Computed values

* HfSnTe₃S (#6): DFT (LDA) mean atomic volume 28.4 A^3/atom
* In₄Se₃S (#221): DFT (PBEsol) mean atomic volume 23.9 A^3/atom
* bcc Co: MEAM (force field) mean atomic volume 11.1 A^3/atom; vs experiment: Co (Fm-3m): volume = 11.17 Å³/atom (diffraction)
* hcp Lu: DFT (PBE) mean atomic volume 29.1 A^3/atom; vs experiment: volume = 29.69 Å³/atom (diffraction)
* In₂GaAlSe₃S₃ (#1): PBE+D4+SOC mean atomic volume 21.5 A^3/atom
* InGa₂Se₂S (#8): PBE+D3(BJ) mean atomic volume 25.1 A^3/atom
* CrMo₃C₂N₂ (#187): DFT (PBEsol) mean atomic volume 9.5 A^3/atom
* TiSn₃O₈ (#156): rigid-ion Morse (force field) mean atomic volume 27.5 A^3/atom
* NbOI2 (C2): PET-OMAD-S+D3(BJ) (machine-learned potential) mean atomic volume 24.9 A^3/atom
* NbP (#109): DFT (PBEsol) mean atomic volume 15.5 A^3/atom
* InGaS2 (R3m): SevenNet-0+D3(BJ) (machine-learned potential) mean atomic volume 23.6 A^3/atom
* Li3TlTeSe2 (P4/mmm): DFT (PBE) mean atomic volume 27.0 A^3/atom
* chalcostibite CuSbS₂: DFT (r2SCAN) mean atomic volume 21.0 A^3/atom; vs experiment: volume = 20.69 Å³/atom (diffraction)
* MnFeNi₂ (#119): DFT (PBEsol) (remark: not the ground state) mean atomic volume 11.2 A^3/atom
* Si₂CGe (#156): PET-OMat-S (machine-learned potential) mean atomic volume 15.3 A^3/atom
* NiPt (C2/m): MEAM (force field) mean atomic volume 13.0 A^3/atom
* ScInAlN₃ (#156): SevenNet-0 (machine-learned potential) mean atomic volume 11.1 A^3/atom
* Hf2NbWO8 (P1): DFT (PBE) mean atomic volume 11.2 A^3/atom
* Sr₃NbO₄ (#221): SevenNet-l3i5 (machine-learned potential) mean atomic volume 15.7 A^3/atom
* perovskite NaMgF₃ (#62): DFT (PBEsol) mean atomic volume 11.3 A^3/atom; vs experiment: volume = 11.23 Å³/atom (225 K, diffraction)
* Al₆As₂PSb₃ (#25): DFT (PBEsol) mean atomic volume 25.5 A^3/atom
* WCr₂Si₆ (#21): DFT (PBEsol) mean atomic volume 12.3 A^3/atom
* ZrTiGe₂Si₂ (#22): PET-OMat-S (machine-learned potential) mean atomic volume 16.5 A^3/atom
* Ag₂MgGeS₄ (#40): DFT (PBEsol) mean atomic volume 21.8 A^3/atom
* SrPbZr₂O₆ (#99): DFT (PBE) mean atomic volume 14.8 A^3/atom
* ZnSnO₃ (#12): SevenNet-0+D3(BJ) (machine-learned potential) mean atomic volume 13.0 A^3/atom
* γ-MoC (P-6m2): DFT (PBEsol) mean atomic volume 10.1 A^3/atom
* AlGa₅N₆ (#157): DFT (PBEsol) mean atomic volume 11.2 A^3/atom
* P₂TaNbO₈ (#71): DFT (r2SCAN) mean atomic volume 9.5 A^3/atom
* GeBi2S2Te2 (R-3m): DFT (PBE) mean atomic volume 27.6 A^3/atom
* 1T-SnSSe: PBE+D3(BJ) mean atomic volume 23.9 A^3/atom
* Sb₂STe₂ (#12): DFT (PBE) mean atomic volume 32.4 A^3/atom